cubic Nb-Ga-Sn compound Nb6GaSn (Pm-3); r²SCAN; net magnetization: 0.14 T; Fermi-level spin polarization: 0.0 %
tetragonal La-Ag-In compound La12AgIn3 (P4/mmm); r²SCAN; net magnetization: 0.008 T; Fermi-level spin polarization: 4 %
orthorhombic La-Ni-Pt compound LaNi4Pt (Cmmm); r²SCAN; net magnetization: 0.23 T; Fermi-level spin polarization: -54 %
ZnRu2O6 (P321); r²SCAN; net magnetization: 0.001 T; Fermi-level spin polarization: -4 %
rhombohedral copper ruthenium oxide (Cu3RuO6) (R-3); r2SCAN+U; net magnetization: 0.11 T; Fermi-level spin polarization: -99 %
Eu2Ta2O7 (Cmcm); r²SCAN; net magnetization: 1.06 T; Fermi-level spin polarization: 72 %
(NH4)2Ni(H2P2O7)2·2H2O (P-1); r2SCAN+U+rVV10; net magnetization: 0.066 T
rhombohedral Mg-Hf-Ir compound MgHf3Ir4 (R-3m); r²SCAN; net magnetization: 0.11 T; Fermi-level spin polarization: -11 %
orthorhombic Fe-Ru-Ir compound Fe14RuIr (Cmmm); r²SCAN; net magnetization: 2.37 T; Fermi-level spin polarization: -38 %
rhombohedral calcium bismuth rhodium oxide (CaBiRh2O6) (R3); r²SCAN; net magnetization: 0.070 T; Fermi-level spin polarization: 22 %
rhombohedral La-Ni-Sn compound La3Ni8Sn (R3m); r²SCAN; net magnetization: 0.041 T; Fermi-level spin polarization: 1 %
trigonal sodium cobalt scandium chloride (NaCoScCl6) (P-31c); r2SCAN+U; net magnetization: 0.16 T
cubic Ti-V-Co-Al compound TiVCoAl (F-43m); r²SCAN; net magnetization: 0.64 T
NaNi(CO3)2 (R-3); r2SCAN+U; net magnetization: 0.11 T; Fermi-level spin polarization: 100 %
SrAl (Pmmn); r²SCAN; net magnetization: 0.024 T; Fermi-level spin polarization: 2 %
hexagonal scandium gold zinc carbide (Sc4AuZnC2) (P-6m2); r²SCAN; net magnetization: 0.021 T; Fermi-level spin polarization: -43 %
Ce3Si6N11 (P4bm); r²SCAN; net magnetization: 0.14 T
NaSrCeBr6 (P-31c); r2SCAN+U; net magnetization: 0.036 T
monoclinic cesium lead plutonium oxide (Cs3PbPu2O9) (Cm); r²SCAN; net magnetization: 0.042 T
triclinic Ca3Fe7Si6O24 (P1); r2SCAN+U; net magnetization: 0.14 T
trigonal Hf-Nb-Cr compound HfNb3Cr8 (P3m1); r²SCAN; net magnetization: 0.006 T; Fermi-level spin polarization: 0.0 %
cubic Hf-Ni-Ru-Ga compound HfNiRuGa (F-43m); r²SCAN; net magnetization: 0.12 T; Fermi-level spin polarization: -17 %
orthorhombic Fe-Pt compound Fe3Pt (Pmmm); r²SCAN; net magnetization: 2.08 T; Fermi-level spin polarization: -55 % [lab value: Fe0.75Pt0.25 (Pm-3m): saturation moment per atom = 2.15 μB]
orthorhombic V-Fe-Ni-Rh compound VFeNiRh (Pmmm); r²SCAN; net magnetization: 0.42 T; Fermi-level spin polarization: -81 %
tetragonal Fe-Rh-Pt compound FeRh3Pt12 (P4/mmm); r²SCAN; net magnetization: 0.50 T; Fermi-level spin polarization: -10 %
rhombohedral Co-Ir compound Co3Ir2 (R-3m); r²SCAN; net magnetization: 1.28 T; Fermi-level spin polarization: -62 %
triclinic ZnCo(HPO3)2·5H2O (P-1); r2SCAN+U; net magnetization: 0.13 T
monoclinic barium magnesium manganese fluoride (BaMgMnF7) (P21/c); r2SCAN+U; net magnetization: 0.36 T
rhombohedral sodium protactinium uranium nitride (Na4PaU3N8) (R-3m); r²SCAN; net magnetization: 0.048 T
PtZr6Cl15 (Im-3m); r2SCAN+rVV10; net magnetization: 0.020 T; Fermi-level spin polarization: 68 %
triclinic Ba-Sr-Ca compound Ba4Sr5Ca3 (P-1); r²SCAN; net magnetization: 0.005 T; Fermi-level spin polarization: -9 %
Zr2CuAl3 (R-3m); r²SCAN; net magnetization: 0.17 T; Fermi-level spin polarization: -19 %